Simulation summary

We ran PBEsol on hexagonal AuMg3 [P-6m2, no. 187] and found that its average DOS within approximately ±0.2 eV of the Fermi level is 0.347 states/eV per atom and its Fermi-surface average of vF is 8.699 10⁵ m/s. We ran LDA on Al2CuSn [P4mm] (remark: doubtful) and found that its Fermi-surface average of vF is 8.861 10⁵ m/s. When BaCaZr2O6 [Fm-3m] is calculated with WC, the theoretical smallest valence-to-conduction band gap at the same k-point is 3.210 eV. We ran PBEsol on monoclinic Ti2SiGe3 [Pc, no. 7] and found that its formation energy per atom is -0.5 eV/atom. When orthorhombic NbRu2IrO8 [Imm2, no. 44] (P = 2.5 GPa) is calculated with PBEsol, the average DOS within approximately ±0.4 eV of the Fermi level is 0.472 states/eV per atom. When trigonal W4SSe7 [P3m1, no. 156] is calculated with GLLB-SC, the direction-averaged hole mass mh (harmonic mean) is 1.125 m_0. When monoclinic Ge3Sn3N8 [Pm, no. 6] is calculated with HSE06, the theoretical smallest valence-to-conduction band gap at the same k-point is 2.256 eV. We ran PBEsol on cubic V6GaGe [Pm-3, no. 200] (biaxial ε∥ = +2%, (001) plane) and found that its volume is 13 Å³/atom. When orthorhombic lithium metagermanate (Li2GeO3) [Cmc21, no. 36] is calculated with PBE, the cell length a is 9.692 Å, the cell parameter along the b axis is 5.527 Å, the c is 4.931 Å, the ρ_calc is 3.382 g/cc, the average nearest-neighbor distance ⟨dNN⟩ is 1.826 Å and the shortest bond length from O to its first coordination sphere is 1.737 Å. In experiments on it, a = 9.634, b = 5.481, c = 4.843 Å (diffraction, on the paper's own axes) and the density is 3.53 g/cm³ (orthorhombic). When monoclinic HfNb5C3N3 [Cm, no. 8] is calculated with WC, the theoretical VBM–CBM gap is 0.0 eV. When hexagonal ZrWSi [P-62m, no. 189] (P = 3 GPa) is calculated with PET-MAD-S 1.6 (machine-learned potential), the volume is 17 Å³/atom. We ran r2SCAN on B20 CoSi [P213] and found that its Tm is 1900 K. When CoSi (P213) is measured, the melting point is 1733 K.